DFT results

[HISS] Al2Ir3V (P4/mmm): calculated band-gap energy = 0.00 eV
[HSE06] W2AlC (P63/mmc), -1.5% biaxial strain in the (10-10) plane: calculated band-gap energy = 0.00 eV
[HSE06+D3(BJ)] γ-GaSe: calculated band-gap energy = 1.86 eV [experiment: band gap 2.1 eV (Photoluminescence)]
[B1WC] Pb3STe4Zn2 (Cm): calculated band-gap energy = 1.43 eV
[RS-DDH] Rb4SSe (R-3m): calculated band-gap energy = 3.75 eV
[r2SCAN] Ba2ClP (R-3m): calculated band-gap energy = 1.45 eV
[HSE06] In2Pd3Sc2 (R-3m): calculated band-gap energy = 0.00 eV
[HSE06] CsF6Os (R-3m): calculated band-gap energy = 3.71 eV
[HSE06] MoAl3 (P63/mmc): calculated band-gap energy = 0.00 eV [experiment: MoAl3 (phase not stated): band gap 0 eV (metallic, no gap)]
[HSE06+D3] F2Xe (I4/mmm): calculated band-gap energy = 4.79 eV
[ωB97X] Bi3Br2ISr6 (C2/m): calculated band-gap energy = 4.78 eV
[DD-r2SCANH] ordered GaP0.8Sb0.2 (Imm2), +1% (100) biaxial strain: calculated band-gap energy = 1.31 eV
[HSE06] CoMn4Ni3 (Im-3m): calculated band-gap energy = 0.00 eV
[r2SCAN+SOC] Ag3BiS2Te2 (C2): calculated band-gap energy = 0.00 eV
[r2SCAN] MnNb10Re (I4/mmm): calculated band-gap energy = 0.00 eV
[PBEsol] YHOSe (P21/m), -1.5% biaxial strain in the (001) plane: calculated band-gap energy = 1.94 eV
[HSE06] CaIr2La (Fm-3m): calculated band-gap energy = 0.00 eV
[HSE06] TlSeO3F (P21/m): calculated band-gap energy = 2.70 eV
[HSE06] AgCd2InS2Se2 (Fmm2), with the lattice vectors of NaCd2InSe2S2: calculated band-gap energy = 1.35 eV
[LDA] Ir4Ni (I4/m): calculated band-gap energy = 0.00 eV
[PBEsol] At2Cl2Cs2Pb (I4/mmm): calculated band-gap energy = 2.17 eV
[AM05] Al3BaGa4 (P4/mmm): calculated band-gap energy = 0.00 eV
[HSE06] wurtzite-derived orthorhombic N2SnZn (Pna2_1): calculated band-gap energy = 1.41 eV
[r2SCAN] GaHf3Ir6Zn2 (Immm): calculated band-gap energy = 0.00 eV